Compound; Space group; Case; measured; Method; Remark; Mean atomic volume [Å3/atom]
2H delafossite YCuO₂; -; -; -; HSE; -; 15.3
CaIrSn; P4/nmm, #129; -; -; AM05; -; 22.6
AsF3; Pna21; -; -; PET-MAD-S 1.6+D3(BJ) (machine-learned potential); -; 15.4
Ba₂TlTaO₆; Fm3̄m, #225; -; -; GGA-PBEsol; -; 14.8
Sr2AuSb; P4/mmm; -; -; GGA-PBEsol; -; 29.2
TaPt4; I4/m; -; -; SevenNet-l3i5 (machine-learned potential); -; 15.9
beta-TeO₃; -; -; volume = 11.35 Å³/atom (diffraction); optB88-vdW; -; 12.4
Pb₃Sn₂Se₅; Immm, #71; -; -; r²SCAN; -; 28.6
Sc₄P₃Se; I4/mmm, #139; -; -; SevenNet-0 (machine-learned potential); -; 19.3
MgGa₅; R32, #155; -; -; HISS; -; 18.4
Ba₄Ir₂Pt₂C₃N; Fmmm, #69; -; -; r²SCAN; -; 21.8
damiaoite (PtIn₂); -; -; volume = 21.37 Å³/atom (diffraction); LDA; -; 20.7
RbBaSrTlI₆; R3, #146; -; -; PET-OMAD-S+D3(BJ) (machine-learned potential); doubtful: it relaxed to a cell whose proportions differ from the given one's by over 8%; 45.5
shandite-type Ni₃In₂Se₂; -; (112̄0) plane strained biaxially by -1.5%; -; PET-OMAD-S (machine-learned potential); -; 16.3
Ta₅Mo₂; I4/mmm, #139; -; -; EAM (force field); -; 17.3
In₆PBi₄Sb; P3m1, #156; -; -; r²SCAN; -; 35.7